According to r²SCAN, Mn2W5 in C2/m (on the lattice of V2W5) has a net magnetic moment μ of 0.54 μ_B/atom.
At the GGA-PBEsol level, FrTlMnF5 in Pmmm shows a net magnetic moment μ of 0.00 μ_B/atom.
According to GGA-PBEsol, Ba2FeCuO4 in C2/m (at 4.5 GPa) has a net magnetic moment μ of 0.00 μ_B/atom.
At the HLE17 level, α-Fe2O3 (at 5 GPa) (remark: doubtful: the result may owe much to the strain of another method's geometry) shows a net magnetic moment μ of 1.97 μ_B/atom. As measured, Fe2O3 (α (hematite), R-3c) at ambient pressure has a saturation moment per atom of 0.002 μB (in a saturating field, along perpendicular to [111], weak ferromagnetic moment of canted antiferromagnet).
At the GGA-PBEsol level, CoPd5Ni6 in Pmm2 shows a net magnetic moment μ of 0.61 μ_B/atom.
According to r²SCAN, NiAs-type CrS (on the lattice of NbS) has a net magnetic moment μ of 1.95 μ_B/atom.
According to HSEsol, BaMnOsO6 in P312 (-1.5% biaxial strain in the (0001) plane) has a net magnetic moment μ of 0.56 μ_B/atom.
According to TPSS, La2MnZnAs2S2 in P-4m2 has a net magnetic moment μ of 0.00 μ_B/atom.
At the GGA-PBEsol level, VCoFe in P4/nmm shows a net magnetic moment μ of 0.74 μ_B/atom.
At the GGA-PBEsol level, TaCo2Al in Fm-3m (+2% biaxial strain in the (110) plane) shows a net magnetic moment μ of 0.49 μ_B/atom. Measurements on unstrained TaCo2Al (Fm-3m) find a saturation moment per atom of 0.375 μB.
At the MGGAC level, FeRh4AuGa2 in P4/mmm shows a net magnetic moment μ of 0.63 μ_B/atom.
According to r²SCAN, Ru3Co2Rh3 in Pmm2 (+3% shear strain between [010] and [001]) has a net magnetic moment μ of 0.60 μ_B/atom.
At the PBEsol+SOC level, Ti3CrSe8 in P-3m1 shows a net magnetic moment μ of 0.22 μ_B/atom.
At the LDA level, Co4Pt6Ni2CuAu3 in P1 shows a net magnetic moment μ of 0.61 μ_B/atom.
According to PBEsol+SOC, MgMn3SSe3 in P3m1 has a net magnetic moment μ of 1.87 μ_B/atom.
At the GGA-PBEsol level, Fe2AgGa3 in P4/mmm shows a net magnetic moment μ of 0.13 μ_B/atom.
According to vdW-DF-cx, RhCo3Ag in R3m has a net magnetic moment μ of 1.13 μ_B/atom.
At the HLE17 level, Cr2BiTe6 in P-31m (spins ferromagnetic) shows a net magnetic moment μ of 0.55 μ_B/atom.
At the GGA-PBEsol level, MnPt4Co5 in P4/m (remark: doubtful) shows a net magnetic moment μ of 1.33 μ_B/atom.
At the HSE level, RaMoF6 in R-3m (-1% biaxial strain in the (11-20) plane) shows a net magnetic moment μ of 0.25 μ_B/atom.
At the rVV10 level, α-oxygen (O) (+2% uniaxial strain along [010], other dimensions held) (remark: doubtful: a reported test of magnetic order or of stability may not show what is said of it) shows a net magnetic moment μ of 1.00 μ_B/atom.
According to GGA-PBEsol, W2FeB2 in P4/mbm (+1.5% uniaxial strain along [001]) has a net magnetic moment μ of 0.33 μ_B/atom.
According to vdW-DF-C09, CuFeBi in P4/nmm (-0.8% uniaxial strain along [001]) has a net magnetic moment μ of 0.80 μ_B/atom.
At the PBEsol+SOC level, FeI3 in P6_3/mcm (on the lattice of RuI3) shows a net magnetic moment μ of 1.05 μ_B/atom.
According to r²SCAN+rVV10, CaMn2O3 in Cmmm has a net magnetic moment μ of 1.27 μ_B/atom.
At the r²SCAN level, Mn3Co2PtNi2 in Fmm2 (-2.4% biaxial strain in the (001) plane) (remark: doubtful: it relaxed to a cell whose proportions differ from the given one's by over 8%) shows a net magnetic moment μ of 0.00 μ_B/atom.
At the vdW-DF-cx level, Ta2IrCo3Ni2 in Cmmm shows a net magnetic moment μ of 0.17 μ_B/atom.
At the r²SCAN level, CoNiCu5 in Cm shows a net magnetic moment μ of 0.26 μ_B/atom.
According to PBE+U, Sr4Co6WO16 in Fmm2 has a net magnetic moment μ of 0.00 μ_B/atom.
At the HSE level, InCrBF6 in P1 (spins parallel) shows a net magnetic moment μ of 0.44 μ_B/atom.
According to HSE, CoFe2Se4 in C2/m has a net magnetic moment μ of 1.00 μ_B/atom.
At the r²SCAN+rVV10 level, FeGe2F6 in P-1 (-3% biaxial strain in the (001) plane, other dimensions held) shows a net magnetic moment μ of 0.44 μ_B/atom.